First-principles data

We ran r²SCAN on Ga3VO7 (R3m, #160) (remark: without LO-TO splitting) and found that its highest-frequency Γ mode without LO–TO splitting is 1014 cm⁻¹.
When KHgP3O9 (P212121, #19) is calculated with r2SCANh (remark: without LO-TO splitting), the highest-frequency Γ mode without LO–TO splitting is 1276 cm⁻¹.
When orthorhombic Y2TiO5 is calculated with HSE06 (remark: without LO-TO splitting), the highest-frequency Γ mode without LO–TO splitting is 880 cm⁻¹.
When Li4Mn3Fe(BO3)4 (P1, #1) is calculated with r2SCAN+U (remark: without LO-TO splitting), the highest-frequency Γ mode without LO–TO splitting is 1268 cm⁻¹.
We ran r²SCAN on LaYO3 (R3c, #161) (remark: without LO-TO splitting) and found that its highest-frequency Γ mode without LO–TO splitting is 598 cm⁻¹.
We ran r2SCAN0 on BaSi2O5 (C2/c, #15) (remark: without LO-TO splitting) and found that its highest-frequency Γ mode without LO–TO splitting is 1219 cm⁻¹.
We ran r2SCANh on Nd3GaO6 (Cmc21) (remark: without LO-TO splitting) and found that its highest-frequency Γ mode without LO–TO splitting is 664 cm⁻¹.
When La3FeO6 (Cmc21, #36) is calculated with r²SCAN (remark: without LO-TO splitting), the highest-frequency Γ mode without LO–TO splitting is 634 cm⁻¹.
We ran HSE06 on ordered Mg0.5Zn0.5O (R-3m, #166) (remark: without LO-TO splitting) and found that its highest-frequency Γ mode without LO–TO splitting is 564 cm⁻¹.
When BaGe2O5 (Cmce) is calculated with r²SCAN (remark: without LO-TO splitting), the highest-frequency Γ mode without LO–TO splitting is 890 cm⁻¹.
When ZnMnFe4O8 (F-43m, #216) is calculated with r2SCAN+U (remark: without LO-TO splitting), the highest-frequency Γ mode without LO–TO splitting is 648 cm⁻¹.
We ran r2SCAN+rVV10 on Cu2BeSnS4 (I-42m, #121) (remark: without LO-TO splitting) and found that its highest-frequency Γ mode without LO–TO splitting is 556 cm⁻¹.
When ZnIn2Te4 (I-4, #82) is calculated with r2SCAN+rVV10 (remark: without LO-TO splitting), the highest-frequency Γ mode without LO–TO splitting is 182 cm⁻¹. As measured, ZnIn2Te4 (I-4) has a highest zone-centre phonon of 171 cm⁻¹ (far-infrared reflectivity).
We ran r2SCANh on CaLaMgTaO6 (P21, #4) (remark: without LO-TO splitting) and found that its highest-frequency Γ mode without LO–TO splitting is 798 cm⁻¹.
We ran r²SCAN on MgFeGaO4 (Imma, #74) (remark: without LO-TO splitting) and found that its highest-frequency Γ mode without LO–TO splitting is 677 cm⁻¹.
We ran r2SCAN+U on MnUO4 (Imma, #74) (remark: without LO-TO splitting) and found that its highest-frequency Γ mode without LO–TO splitting is 704 cm⁻¹.
When Dy2VO5 (P21/c, #14) is calculated with r2SCAN+U (remark: without LO-TO splitting), the highest-frequency Γ mode without LO–TO splitting is 821 cm⁻¹.
When orthorhombic NdFeO3 is calculated with r2SCAN+U (remark: without LO-TO splitting), the highest-frequency Γ mode without LO–TO splitting is 659 cm⁻¹. In experiments on it, the highest zone-centre phonon is 647.5 cm⁻¹ (single crystal, 300 K, polarized Raman).
We ran r2SCANh on HgSn(BO3)2 (R-3, #148) (remark: without LO-TO splitting) and found that its highest-frequency Γ mode without LO–TO splitting is 1252 cm⁻¹.
When BiRuTe (P21/c, #14) is calculated with r2SCAN+rVV10 (remark: without LO-TO splitting), the highest-frequency Γ mode without LO–TO splitting is 250 cm⁻¹.
We ran r²SCAN on In2Si2O7 (P21/c, #14) (remark: without LO-TO splitting) and found that its highest-frequency Γ mode without LO–TO splitting is 1199 cm⁻¹. In experiments on In2Si2O7 (C2/m), the highest zone-centre phonon is 1175 cm⁻¹ (infrared spectroscopy).
When NaErTi2O6 (Pmn21, #31) is calculated with r2SCAN+rVV10 (remark: without LO-TO splitting), the highest-frequency Γ mode without LO–TO splitting is 812 cm⁻¹.
When CaIn2O4 (Pnma, #62) is calculated with r2SCANh (remark: without LO-TO splitting), the highest-frequency Γ mode without LO–TO splitting is 670 cm⁻¹.
When La4Ga2O9 cuspidine is calculated with HSE06 (remark: without LO-TO splitting), the highest-frequency Γ mode without LO–TO splitting is 770 cm⁻¹.
We ran r2SCANh on Sr2Ti6O11N2 (C2/m, #12) (remark: without LO-TO splitting) and found that its highest-frequency Γ mode without LO–TO splitting is 897 cm⁻¹.
When YInTe2 (R-3m, #166) is calculated with HSE06 (remark: without LO-TO splitting), the highest-frequency Γ mode without LO–TO splitting is 179 cm⁻¹.
We ran r2SCANh on Ga2SiTe (I-42d, #122) (remark: without LO-TO splitting) and found that its highest-frequency Γ mode without LO–TO splitting is 413 cm⁻¹.
We ran PBE0 on Zr3SiO8 (I-42m, #121) (remark: without LO-TO splitting) and found that its highest-frequency Γ mode without LO–TO splitting is 854 cm⁻¹.
When V2Sb24O41 (P222, #16) is calculated with r²SCAN (remark: without LO-TO splitting), the highest-frequency Γ mode without LO–TO splitting is 819 cm⁻¹.
We ran r²SCAN on huntite-type GdGa3(BO3)4 (remark: without LO-TO splitting) and found that its highest-frequency Γ mode without LO–TO splitting is 1328 cm⁻¹. Experimentally, it has a highest zone-centre phonon of 1343 cm⁻¹ (powder, IR absorption in KBr).
We ran r2SCAN+D4 on AlGeTe3 (R-3, #148) (remark: without LO-TO splitting) and found that its highest-frequency Γ mode without LO–TO splitting is 295 cm⁻¹.
We ran r²SCAN on AlVO4 (P-1, #2) (remark: without LO-TO splitting) and found that its highest-frequency Γ mode without LO–TO splitting is 1057 cm⁻¹.